Calculated properties

[DFT-PBEsol] Cd2SeTe (Pmn21, No. 31): calculated smallest direct gap = 0.352 eV
[DFT-HSE06] PbSrCu2Lu2Se6 (Amm2, No. 38): calculated smallest direct gap = 2.324 eV
[DFT-PBEsol] ZnSnO3 (R32), on the lattice of ZnPbO3: calculated smallest direct gap = 0.939 eV [expt.: unstrained ZnSnO3 (R-3): optical gap 3.7 eV (at an unstated temperature, by optical absorption)]
[M05] BaB2O3F2 (P31m), on the lattice of PbB2O3F2: calculated smallest direct gap = 11.03 eV
[DFT-HSE06] Ti2Si3C5 (I-4m2, No. 119), constrained to the Hf2Si3C5 lattice: calculated smallest direct gap = 1.182 eV
[DFT-HSE06] Al2Mg3S5Se (R3, No. 146): calculated smallest direct gap = 3.808 eV
[PBE0@PBE] Al2PAs (P-4m2, No. 115): calculated smallest direct gap = 2.777 eV
[DFT-HSE06] CaBaSbBr (R-3m, No. 166): calculated smallest direct gap = 2.677 eV
[HLE17] RuTiBr6 (P-31m, No. 162), +1% biaxial (0001) strain at constant perpendicular cell length: calculated smallest direct gap = 0.802 eV
[GW (G0W0@r2SCAN)] MoW3O12 (I4mm, No. 107), uniaxial [100] strain of +1.2%: calculated smallest direct gap = 1.053 eV, median energy of the optical transitions = 5.195 eV
[evGW0@PBEsol] CoAsO4 (Pnc2, No. 30): calculated smallest direct gap = 2.247 eV
[DFT-HSE06] Zr3Pb2O8 (C2/m, No. 12), (010) in-plane biaxial strain of +1.5%: calculated smallest direct gap = 4.725 eV, energy relative to the unstrained cell = 1.986 meV/atom, mean in-plane stress, positive in tension = 1.575 GPa